DFT results

CaSeO<sub>3</sub> (calcium selenite) in P2<sub>1</sub>/c, H-on-O substitution (site 2 of 3), 1/24 substitution
functional: DSH
remark: doubtful
calculated maximum bandgap in the neighbourhood of the Fermi energy: 3.413 eV

RbKAg<sub>2</sub>Te<sub>2</sub> in P-3m1
functional: revPBE0
calculated maximum bandgap in the neighbourhood of the Fermi energy: 1.993 eV
calculated occupied-unoccupied gap: 1.993 eV

K<sub>4</sub>Ta<sub>3</sub>BiO<sub>12</sub> in Im-3m
functional: GW (G0W0 from PBE)
calculated maximum bandgap in the neighbourhood of the Fermi energy: 2.317 eV
calculated occupied-unoccupied gap: 2.317 eV

MnCl<sub>2</sub>Br<sub>2</sub> in P-1, neutral missing Mn atom, 30-atom supercell
functional: HSE06
calculated maximum bandgap in the neighbourhood of the Fermi energy: 0.953 eV
calculated occupied-unoccupied gap: 0.953 eV
total spin magnetic moment of the cell: 15 μB
maximum local spin moment: 3.461 μB

KTaS5 in P21/c
functional: RS-DDH
calculated maximum bandgap in the neighbourhood of the Fermi energy: 2.713 eV
calculated occupied-unoccupied gap: 2.713 eV

B20 RuGe, Li-on-Ru substitution, x_Li = 6.25%
functional: HSE06
calculated maximum bandgap in the neighbourhood of the Fermi energy: 0.479 eV
calculated occupied-unoccupied gap: 0.000 eV
experiment: undoped RuGe (B20 cubic, P213): band gap = 0.15 eV (ceramic, electrical resistivity)

orthorhombic perovskite YGaO<sub>3</sub>, Ba-on-Y substitution, 1/8 substitution
functional: r2SCAN
calculated maximum bandgap in the neighbourhood of the Fermi energy: 4.206 eV
calculated occupied-unoccupied gap: 0.024 eV

Cs2NaTlF6 in Fm-3m, neutral Na vacancy, 40-atom cell
functional: r2SCAN
calculated maximum bandgap in the neighbourhood of the Fermi energy: 4.285 eV
calculated occupied-unoccupied gap: 0.000 eV

ordered ZnS<sub>0.25</sub>Te<sub>0.75</sub> in Cm, Al-on-Zn substitution (site 4 of 4), x_Al = 12.5%
functional: LDA
calculated maximum bandgap in the neighbourhood of the Fermi energy: 0.628 eV
calculated occupied-unoccupied gap: 0.000 eV

Mg3CrN4 in Pmn21, C substituting for N (site 2 of 3), 1 in 16
functional: GW (G0W0 from r2SCAN)
calculated maximum bandgap in the neighbourhood of the Fermi energy: 1.421 eV
calculated occupied-unoccupied gap: 1.421 eV

InAl3As4 in Pmm2, Sn substituting for Al (site 2 of 2), 1 in 12
functional: r2SCAN
calculated maximum bandgap in the neighbourhood of the Fermi energy: 1.299 eV
calculated occupied-unoccupied gap: 0.000 eV

FrMnO<sub>6</sub>At in P312
functional: PBE0
remark: not the ground state; doubtful
calculated maximum bandgap in the neighbourhood of the Fermi energy: 2.746 eV

MgCdHgS<sub>3</sub> in P3m1, Al-on-Cd substitution (site 1 of 2), 1/8 substitution
functional: HSE06
calculated maximum bandgap in the neighbourhood of the Fermi energy: 1.103 eV
calculated occupied-unoccupied gap: 0.000 eV

SO<sub>3</sub> (sulfur(VI) oxide) in P2<sub>1</sub>/c, Se-on-S substitution, 1/8 substitution
functional: GW (G0W0 from r2SCAN)
calculated maximum bandgap in the neighbourhood of the Fermi energy: 7.471 eV
calculated occupied-unoccupied gap: 7.471 eV

Ba<sub>3</sub>SrTa<sub>2</sub>O<sub>9</sub> in P-3m1, C-on-O substitution (6-fold site), x_C = 11.1%
functional: M06-SX
calculated maximum bandgap in the neighbourhood of the Fermi energy: 1.626 eV
calculated occupied-unoccupied gap: 1.626 eV
total spin magnetic moment of the cell: 2 μB

CdZn<sub>2</sub>Te<sub>3</sub> in C222<sub>1</sub>, neutral missing Te atom (next to 2 Cd and 2 Zn), 24-atom supercell
functional: revPBE0
calculated maximum bandgap in the neighbourhood of the Fermi energy: 2.994 eV
calculated occupied-unoccupied gap: 2.994 eV